{"formula": "rutile TiO2", "sg": "P4_2/mnm, #136", "xc": "GFN1-xTB (tight binding)", "volume per atom [Å³ per atom]": 9.3, "observed": "volume = 10.41 Å³/atom (diffraction)"}
{"formula": "D022 TaAl3", "case": "under uniaxial strain of -2% in the [001] direction", "xc": "DFT-r2SCAN", "DOS within ~0.2 eV of E_F [states/eV per atom]": 0.135}
{"formula": "lanthanum gold cobalt antimonide (La2AuCoSb4)", "sg": "P-4m2, #115", "xc": "WC", "net magnetic moment μ [μ_B/atom]": 0.22}
{"formula": "tantalum niobium nitride (TaNb5N6)", "sg": "Cm, #8", "xc": "DFT-r2SCAN", "volume per atom [Å³ per atom]": 10.9}